Task: estimate the PET-MAD-S 1.6 (machine-learned potential) result for ScAgGa in P-6m2.
Answer: bulk modulus 86 GPa

Task: estimate the GGA-PBEsol result for S2 Se1 Te1 Zn4 in P3m1, No. 156.
Answer: bulk modulus 65 GPa

Q: What does GGA-PBEsol give for Rh7Sn in Fm-3m?
A: The bulk modulus is 264 GPa.

Task: estimate the GGA-PBEsol result for Cs2 Hg1 Se1 in Fm-3m, No. 225.
Answer: bulk modulus 16 GPa

Task: estimate the GGA-PBEsol result for CuAgV2O6 in R3.
Answer: bulk modulus 134 GPa

Q: What does GFN1-xTB (tight binding) give for Ga3 In2 N5 in I-4m2, No. 119?
A: The bulk modulus is 90 GPa.

Experimentally, ZrS2 (P-3m1) has a bulk modulus of 32.7 GPa (powder, synchrotron XRD without pressure medium).
Q: What does GGA-PBEsol give for zirconium disulfide in C2/m, No. 12?
A: The bulk modulus is 48 GPa.

Q: What does r²SCAN give for Al1 Be1 In1 Te4 in I-4, No. 82?
A: The bulk modulus is 36 GPa.

Task: estimate the GGA-PBEsol result for Hf1 Nb5 in C2/m, No. 12.
Answer: bulk modulus 165 GPa

Q: What does GGA-PBEsol give for As2 Mg1 Na2 Zn1 in P-4m2, No. 115?
A: The bulk modulus is 39 GPa.

Task: estimate the GGA-PBEsol result for lithium metagermanate in P2_12_12_1, No. 19.
Answer: bulk modulus 68 GPa

Task: estimate the GGA-PBEsol result for Mg5PdSn in P4/mmm.
Answer: bulk modulus 54 GPa

Q: What does GGA-PBEsol give for Br1 Sb1 Zn2 in I-42d, No. 122?
A: The bulk modulus is 35 GPa.

Task: estimate the HSE result for Au1 Ni1 Te1 in F-43m, No. 216.
Answer: bulk modulus 110 GPa

Task: estimate the GGA-PBEsol result for Au2 Sb1 Si1 in R3m, No. 160.
Answer: bulk modulus 103 GPa

Q: What does MACE-MPA-0 (machine-learned potential) give for Mo3 V2 in R-3m, No. 166?
A: The bulk modulus is 280 GPa.

Task: estimate the GGA-PBEsol result for O3 Pd1 Sr1 in P6_3mc, No. 186.
Answer: bulk modulus 70 GPa

Task: estimate the PET-OMAD-S (machine-learned potential) result for LuWN3 in P21/m.
Answer: bulk modulus 64 GPa

Q: What does GGA-PBEsol give for Al4 Sc1 Ta1 in F-43m, No. 216?
A: The bulk modulus is 124 GPa.

Task: estimate the GGA-PBEsol result for Ba2 Se6 Sn1 Ti1 in Fm-3m, No. 225.
Answer: bulk modulus 54 GPa

Task: estimate the GGA-PBEsol result for C3 O8 Si1 in C2, No. 5.
Answer: bulk modulus 90 GPa

Task: estimate the r²SCAN result for Sc6Co2Ni3Pt in I4mm (remark: doubtful).
Answer: bulk modulus 116 GPa

Q: What does LDA give for Al1 Hf2 in I4/mmm, No. 139?
A: The bulk modulus is 124 GPa.

Q: What does GGA-PBEsol give for Ga1 Hf2 Pt2 Sb1 in I-42d, No. 122?
A: The bulk modulus is 154 GPa.

Task: estimate the GGA-PBEsol result for Ga3Al5Sb8 in R3m.
Answer: bulk modulus 53 GPa

Q: What does SevenNet-l3i5 (machine-learned potential) give for Co2Al3 in P-3m1?
A: The bulk modulus is 155 GPa.

Q: What does r²SCAN give for SbInSe2 in R-3m?
A: The bulk modulus is 40 GPa.

Q: What does GGA-PBEsol give for Ge2 Si3 Sn1 in I-4m2, No. 119?
A: The bulk modulus is 74 GPa.

Q: What does LDA give for Pb2Cd2S3Te in Pm?
A: The bulk modulus is 37 GPa.

Task: estimate the HSE result for Li1 Mg1 Sr2 in P4mm, No. 99.
Answer: bulk modulus 15 GPa

Q: What does GGA-PBEsol give for Mo5 Ti3 in P4mm, No. 99?
A: The bulk modulus is 196 GPa.

Task: estimate the HSE result for C4 Hf1 Si2 Ta1 in P3m1, No. 156.
Answer: bulk modulus 197 GPa